{"formula": "cadmium selenide", "sg": "R3m, no. 160", "xc": "revTPSS", "atomic volume [Å³/atom]": 29.2, "lab value": "CdSe (P63mc): volume = 28.05 Å³/atom (diffraction)"}